Al2PAs (P-4m2) (+2% biaxial strain in the (001) plane, other dimensions held) was studied in HSE06@PBE, where its calculated smallest direct gap equals 2.101 eV.

Within DFT-PBEsol, rock-salt MgSe (Fm-3m) (+3.6% shear strain between [110] and [001]) is found to have a shear modulus (Hill average) of 44.30 GPa, a Young's modulus (Hill average) of 108.3 GPa, an energy relative to the unstrained cell of 3.518 meV/atom, a shear stress of 1.546 GPa and a Poisson's ratio (Hill average) of 0.223.

Within LAK, barium magnesium antimonide (BaMg2Sb2) (No. 164) (4.5 GPa) is found to have a volume of 31 Å³/atom. As measured, BaMg2Sb2 (P-3m1) at ambient pressure has a volume of 31.92 Å³/atom (diffraction).

ZrScN2 (Pmmn) (2 + 2 superlattice) was studied in PBEsol+SOC (remark: doubtful: it includes the strain energy of another functional's geometry), where its formation energy equals -2.1 eV/atom.

gamma-TiAl (P4/mmm) (-0.8% uniaxial strain along [110]) was studied in DFT (LDA), where its volume equals 15 Å³/atom.

gallium indium nitride (Ga2InN3) (No. 119) was studied in DFT-PBEsol, where its bulk modulus equals 167 GPa.

Within EAM (force field), L10 AuCu (No. 123) (12 GPa) (remark: doubtful: it relaxed to a cell whose proportions differ from the given one's by over 8%) is found to have a volume of 13 Å³/atom. In experiments on AuCu (P4/mmm) at ambient pressure, the volume is 14.39 Å³/atom (diffraction).

Within DFT (r2SCAN), ordered In0.75Ga0.25N (No. 166) is found to have a density of 8.232 g/cm³, a mean distance to the nearest neighbour of 2.263 Å, a lattice constant a of 3.222 Å, a lattice constant c of 31.65 Å and a mean distance from the Ga site to its 6 nearest neighbours of 2.193 Å.